DFT results

Calculations on ordered Ba₀.₂₅Ca₀.₇₅O (space group C2/m) ((010) biaxial strain, ε = -1.5%) with PBE+D3(BJ) yield an atomic volume of 15.6 A^3/atom.
With r2SCAN meta-GGA, we obtain for a 2D form of GeS (-2.4% in-plane biaxial strain) an electron effective mass of 0.57 m_e.
With r2SCAN meta-GGA, we obtain for Sr6N2BiSb (space group Fm-3m) an atomic volume of 28.3 A^3/atom.
Calculations on TiSi (space group Cmmm) (+1.5% biaxial strain in the (001) plane) with r2SCAN meta-GGA (remark: without LO-TO splitting) yield an ω_max(Γ) of 363 cm⁻¹.
With GFN1-xTB (tight binding), we obtain for ZrSSe (space group C2/m) (+1.5% axial strain along [010] at fixed cross-section) (remark: doubtful: it relaxed to a cell whose proportions differ from the given one's by over 8%; without LO-TO splitting) an ω_max(Γ) of 270 cm⁻¹.
Calculations on Ge₂Y₂Te₅ (space group P3̄m1) ((0001)-plane biaxial strain: +1.5%, cell clamped out of plane) with DFT-LDA yield a calculated minimum direct band gap of 0.772 eV.
With DFT (PBE), we obtain for Ta₂HfMgO₈ (space group C2) (ε_[001] = +1%, uniaxial) a maximum first-shell Mg–neighbour separation r_max of 2.284 Å and a ⟨ε_⊥⟩ of -0.333 %.
Calculations on Mo₅HfCN₅ (space group P3m1) ((112̄0) biaxial strain, ε = -3%) with DFT (PBEsol) yield an atomic volume of 9.8 A^3/atom.
Calculations on InNaCl₄ (space group P3m1) with DFT-LDA (remark: doubtful; without LO-TO splitting) yield an ω_max(Γ) of 259 cm⁻¹.
With PBE+D3(BJ), we obtain for CuSbF₂Br₂ (space group Pmn2₁) an electron effective mass of 0.66 m_e.
With SevenNet-0 (machine-learned potential), we obtain for TiSi₂O₆ (space group C222) a heat of formation of -2.91 eV per atom.
In the lab, CoTi (Pm-3m) shows a formation enthalpy of -82.6 kJ/mol, or -0.428 eV/atom (298 K, direct synthesis calorimetry). Calculations on CoTi (space group P6̄m2) with DFT (PBEsol) yield a heat of formation of -0.04 eV per atom.
Calculations on Ga₂PdLi (space group Fm3̄m) ((001) biaxial strain, ε = +1.6%) with DFT (PBE) yield an average DOS within approximately ±0.2 eV of the Fermi level of 0.241 states/eV per atom and a mean carrier speed at the Fermi energy of 10.22 10⁵ m/s.
With PBE+D3(BJ), we obtain for 1T-TiSe₂ (space group P3̄m1) (remark: without LO-TO splitting) an ω_max(Γ) of 313 cm⁻¹.
Calculations on Fe3SnSi (space group R3m) with DFT (PBE) yield an average DOS within approximately ±0.2 eV of the Fermi level of 0.672 states/eV per atom, an electron spin polarization in an energy window around E_F of -9.66 % and a largest single-site spin moment (m_max) of 1.978 μB.
With rev-vdW-DF2, we obtain for MoHfSe₃Te (space group P3m1) ((0001) biaxial strain, ε = +3%) an a-axis lattice constant of 3.585 Å, a lattice constant c of 13.20 Å, a crystallographic density D_x of 7.223 g cm⁻³, a mean nearest-neighbour distance of 2.667 Å, a minimum first-shell distance around Hf of 2.636 Å and a maximum first-shell Hf–neighbour separation r_max of 2.898 Å.
Calculations on Sb₂GaP₃ (space group P3m1) with SCAN (remark: doubtful: the gap is so narrow that the bands may be inverted) yield an electron effective mass of 0.44 m_e.
Calculations on AsSb₃Se₂Te₄ (space group R3m) with PET-OMat-S+D3(BJ) (machine-learned potential) (remark: without LO-TO splitting) yield an ω_max(Γ) of 192 cm⁻¹.
Calculations on InSc₂Y₃N₆ (space group P2/m) (ε_[100] = +1.5%, uniaxial) with HSEsol yield a calculated E_gap of 1.55 eV.
Experimentally, TiSrO3 (Pm-3m) has an electron mass of 1.5 mₑ (a cyclotron mass, at a low temperature, by quantum oscillations, on electron-doped single crystals). With DFT-LDA, we obtain for cubic TiSrO₃ (space group Pm3̄m) ((001)-plane biaxial strain: +2%, cell clamped out of plane) an electron effective mass of 0.56 m_e.
With PBE+D3(BJ), we obtain for K₂Te₃ (space group Pnma) (+1.2% shear, axes [010] and [001]) a calculated E_gap of 0.49 eV.
With DFT (PBEsol), we obtain for Mg3HgSe4 (space group Pm) (on the lattice of Cd3HgSe4) a calculated E_gap of 0.98 eV.
With DFT-LDA, we obtain for 1T-PtSe₂ (space group P3̄m1) (remark: without LO-TO splitting) an ω_max(Γ) of 222 cm⁻¹.
With r²SCAN+D3(BJ), we obtain for NaCl-type HgS an average DOS within approximately ±0.2 eV of the Fermi level of 0.429 states/eV per atom, a mean carrier speed at the Fermi energy of 5.322 10⁵ m/s and a ΔE relative to P63mc (form 1) of 113.2 meV atom⁻¹.
With HSE06@PBE, we obtain for HfSi₃O₈ (space group Fmm2) (at 6 gigapascals) a calculated minimum direct band gap of 6.598 eV.
With PET-OMAD-S (machine-learned potential), we obtain for ordered TiNb₀.₅Ta₀.₅Si₂ (space group Pmmm) ((010)-plane biaxial strain: +1.6%, cell clamped out of plane) a strain energy per atom of 10.01 meV atom⁻¹ and a mean in-plane normal stress in the tension-positive convention of 6.425 GPa.
Calculations on NiInBr₃ (space group Pnma) with DFT-LDA yield a calculated E_gap of 0.00 eV.
With r²SCAN+rVV10, we obtain for ordered W₀.₂₅Mo₀.₇₅Te₂ (space group Imm2) (remark: doubtful) an electron effective mass of 0.50 m_e.
Calculations on CuCdO₂ (space group R3m) with SevenNet-l3i5 (machine-learned potential) yield an atomic volume of 14.3 A^3/atom.
Calculations on YLa₅O₉ (space group Cm) with HSE06@PBE yield a calculated E_gap of 5.64 eV.
With PBE+D3(BJ), we obtain for HfVSSe₃ (space group P3m1) ((101̄0)-layered antiferromagnetic order) a calculated E_gap of 0.00 eV.
With Stillinger-Weber (force field), we obtain for Cd2SSe (space group P3m1) (+2.4% biaxial strain in the (10-10) plane) an atomic volume of 27.1 A^3/atom.